Task: estimate the r2SCAN result for the (010) surface of In2AlP2Sb (Imm2) (film thickness 8.6 Å).
Answer: electron affinity (EA) 3.96 eV

Q: What does PBE give for the (111) surface of NiSi2 (Fm-3m) (12.4 Å film)?
A: The electronic density of states near the Fermi level (within about 0.2 eV) is 0.309 states/eV per atom.

Task: estimate the PBEsol result for the (11-20) surface of theta-tantalum(III) nitride (P-6m2) (film thickness 7.3 Å).
Answer: mean NN distance 2.134 Å, z_max − z_min of the slab's atomic positions 5.671 Å and minimum nearest-neighbour distance 2.048 Å

In the lab, bulk AgInO2 (3-layer polytype, R-3m) shows a smallest direct gap of 3.0 eV (powder, diffuse reflectance).
Task: estimate the HSEsol result for the (11-20) surface of delafossite AgInO2 (R-3m) (9.8 Å film).
Answer: calculated lowest direct band-gap energy E_dir 1.659 eV